Calculated properties

1. P-Ti₃AlC, +2.4% biaxial (001) strain at constant perpendicular cell length: WC density of states within about 0.2 eV of the Fermi level 0.669 states/eV per atom, energy relative to the unstrained cell 20.49 meV/atom, mean in-plane stress, positive in tension 8.483 GPa
2. KTaO3 (Pm-3m): revTPSS volume 13 Å³ per atom [expt.: volume = 12.69 Å³/atom (298 K, diffraction)]
3. Mg1 Ni1 Y2 (Cmmm, #65): r2SCAN+rVV10 calculated band gap 0.0 eV
4. ordered ZnS₀.₂₅Se₀.₇₅ (P4̄m2, #115): r2SCAN meta-GGA lattice constant a 3.959 Å, lattice constant c 11.18 Å, density 5.027 g/cm³, mean distance to the nearest neighbour 2.413 Å
5. AIS (AgInS₂) (R3̄m, #166): DFT (PBEsol) density of states within about 0.2 eV of the Fermi level 0.193 states/eV per atom, mean Fermi velocity 3.401 10⁵ m/s
6. Cs1 H2 Na1 Pd1 (I4mm, #107), biaxially strained by -1.5% in the (001) plane: r2SCAN meta-GGA energy relative to the unstrained cell 1.241 meV/atom, mean in-plane stress, positive in tension -0.602 GPa
7. Sb2N4Se3S (Cm): HSE06+D3(BJ) formation energy -0.1 eV per atom
8. La4Ga4O4Se3S5 (Pm): r2SCAN meta-GGA formation energy -2.1 eV per atom
9. La1 O1 Se1 (I4/mmm, #139): r2SCAN meta-GGA formation energy -2.9 eV per atom
10. Ni2 Pb1 Pt1 (I4̄m2, #119), with the lattice vectors of PtNi₂Ga: MACE-MPA-0 (machine-learned potential) lowest optical phonon at the zone centre (negative if imaginary) 166.9 cm⁻¹
11. Pt1 Si2 Zr1 (R3̄m, #166): HSE06 hybrid DFT (remark: without LO-TO splitting) highest zone-center phonon frequency 350 cm⁻¹
12. V4CoAg (P4/mmm), on the lattice of Ti4CoAg: r2SCAN+rVV10 calculated band gap 0.0 eV
13. Ru2RhNiAl4 (Pmm2), -1% uniaxial strain along [100]: DFT (PBEsol) resistivity at 300 K 5 μΩ cm
14. Al1 O6 Pb2 Ta1 (Fm3̄m, #225), P = 1.5 GPa: r2SCAN meta-GGA lowest optical phonon at the zone centre (negative if imaginary) 37.62 cm⁻¹
15. As3 Ga2 In1 (C222, #21), with the lattice vectors of InGa₂P₃: r2SCAN meta-GGA mean distance to the nearest neighbour 2.401 Å, mean distance from the As site to its 4 nearest neighbours 2.429 Å
16. Rb2ZrClBr5 (I4mm): mBEEF calculated band gap 3.3 eV